Computed values

PW91 predicts that AlBN2 in P-4m2 (-1% biaxial strain in the (110) plane) has a computed band gap of 3.02 eV.

HSE06@PBE predicts that CaCdC2O6 in R-3 has a computed band gap of 5.51 eV.

HSE06 hybrid DFT gives ordered Si0.5Sn0.5 in P3m1 a computed band gap of 1.04 eV.

DFT-LDA predicts that TaWN2 in Imm2 has a computed band gap of 0.00 eV.

Experiment gives unstrained BaSe (NaCl type, Fm-3m) a band gap of 3.42 eV (single crystal, 2 K, indirect, X conduction band to Gamma valence band). GW (G₀W₀@PBEsol) predicts that BaSe in Fm-3m (on the lattice of BaS) has a computed band gap of 2.90 eV.

HSE06 hybrid DFT predicts that YTlSe2 in R-3m has a computed band gap of 1.83 eV.

GW (G₀W₀@PBE) gives Ga2BP3 in P3m1 a computed band gap of 1.54 eV.

Measurements on InBO3 (R-3c) find a band gap of 5.3 eV (calcite type, powder). PBE0@PBE gives calcite-type InBO3 a computed band gap of 5.42 eV.

As measured, Sr2TiO4 (I4/mmm) has an optical gap of 3.46 eV (from a Tauc plot for an indirect gap, at an unstated temperature, by diffuse reflectance, on a powder). GW (G₀W₀@PBE) gives layered perovskite Sr2TiO4 (-2% biaxial strain in the (001) plane) a computed band gap of 4.01 eV.

DFT-LDA predicts that MgCu2Ge in Fm-3m has a computed band gap of 0.00 eV.

DFT (PBEsol) predicts that Li8S3O in Pm-3m has a computed band gap of 2.90 eV.

HSE03 predicts that YScIn2N4 in P4mm has a computed band gap of 1.45 eV.

DFT (PBEsol) predicts that ordered Zr0.25Hf0.75N in Pm-3m has a computed band gap of 0.00 eV.

DFT-LDA gives ScYAlN3 in P3m1 a computed band gap of 0.18 eV.

When unstrained GaN (hexagonal, P63mc) is measured, the band gap is 3.45 eV. GW (G₀W₀@PBEsol) gives wurtzite GaN in P63mc (-1% biaxial strain in the (0001) plane) a computed band gap of 3.21 eV.

DFT (PBEsol) gives CaC2-I in I4/mmm (at 10 GPa) a computed band gap of 0.41 eV.